Calculated properties

PBEsol run on Cs2ThBr6 [Fm-3m, No. 225], on the lattice of Cs2ThI6 finished: computed min. direct gap = 4.233 eV
r2SCAN run on Sr2NF [Fd-3m, No. 227] finished: computed min. direct gap = 1.749 eV
PBEsol run on H8N2ClF [F-43m, No. 216], at 5 GPa finished: computed min. direct gap = 6.174 eV
ωB97X run on Ca2USb2O10 [C2/m] finished: computed min. direct gap = 9.471 eV
PBEsol run on Cs2CAs2 [I4/mmm] finished: computed min. direct gap = 1.573 eV
PBEsol run on NaMg2AlSeS3 [Cm, No. 8], +2% biaxial strain in the (010) plane, other dimensions held finished: computed min. direct gap = 2.847 eV
rVV10 run on C9H9NO2 [P-1], -1.2% biaxial strain in the (001) plane finished: computed min. direct gap = 2.728 eV
evGW0@r2SCAN run on HgGe2O5 [P-1] finished: computed min. direct gap = 3.220 eV
CAM-B3LYP+SOC run on C12H16ZnN2S8 [C2/m, No. 12] finished: computed min. direct gap = 5.029 eV
r2SCAN run on CsAl5S8 [C2/m, No. 12] finished: computed min. direct gap = 2.919 eV
PBEsol run on Sn2LaTaO6 [R-3, No. 148] finished: computed min. direct gap = 2.486 eV
HSE06 run on Sn2Zn2SeTe3 [P3m1, No. 156] finished: computed min. direct gap = 1.428 eV
B3LYP run on β-GaSe [P63/mmc], +0.5% uniaxial strain along [0001] finished: computed min. direct gap = 2.221 eV, median optical transition energy = 5.911 eV; vs experimental value: unstrained GaSe (P63/mmc): smallest direct gap = 1.97 eV (powder, diffuse reflectance)
DD-RSH-CAM run on C4H12Br6O4Ta2 [P-1, No. 2] finished: computed min. direct gap = 5.086 eV
B3PW91 run on C18H18Cl2N2O2 [P-1, No. 2], -1% biaxial strain in the (010) plane finished: computed min. direct gap = 4.351 eV
r2SCAN+D4 run on HgCl2 [P-3m1, No. 164] finished: computed min. direct gap = 2.640 eV; vs experimental value: HgCl2 (Pnma): band gap = 4.4 eV
WC run on Cu2ZrS3 [Cc, No. 9] finished: computed min. direct gap = 1.014 eV
HSE06 run on Pb2Sn6Se7S [Cm] finished: computed min. direct gap = 1.156 eV
SCAN run on YScGa2N4 [R3m] finished: computed min. direct gap = 1.367 eV
evGW0@PBEsol run on Ge3SeTe2 [P-3m1, No. 164] finished: computed min. direct gap = 0.298 eV
r2SCANh run on C5H5ClIN [P21/m], -1.5% uniaxial strain along [001] finished: computed min. direct gap = 3.045 eV
HSEsol run on CuCoSnSe4 [Imma, No. 74] finished: computed min. direct gap = 0.683 eV
r2SCAN run on LiSb3O4Br2 [Amm2, No. 38] finished: computed min. direct gap = 2.956 eV
HSE06 run on W3CrO12 [Cm] (remark: doubtful: the cell's symmetry or starting geometry may have kept it from a lower structure) finished: computed min. direct gap = 2.458 eV
DD-PBE0 run on C4H10O [P1], at 1.5 GPa finished: computed min. direct gap = 10.11 eV
LDA run on Cd3Mg3S2Se4 [P3m1, No. 156], -3% uniaxial strain along [11-20] finished: computed min. direct gap = 1.082 eV
OFR2 run on Zr4Rh4SbAs3 [P-43m, No. 215], -2.25% uniaxial strain along [001] finished: computed min. direct gap = 1.304 eV
HSE06+D3(BJ) run on C10H16O5 [P1, No. 1], at 1 GPa finished: computed min. direct gap = 7.401 eV
PBEsol run on Mg4Zn3CdSe8 [C2], +4.5% uniaxial strain along [001], other dimensions held finished: computed min. direct gap = 1.473 eV
r2SCAN+SOC run on rock-salt CdS [Fm-3m, No. 225], at 5 GPa finished: computed min. direct gap = 2.687 eV; vs experimental value: CdS (greenockite, P63mc) at ambient pressure: band gap = 2.4 eV
LDA run on C8H5BrN4 [P-1, No. 2], at 3 GPa finished: computed min. direct gap = 2.289 eV
HSE06 run on Ca2Ga2O5 [Ima2, No. 46], -1.2% uniaxial strain along [010] finished: computed min. direct gap = 4.039 eV, median optical transition energy = 10.95 eV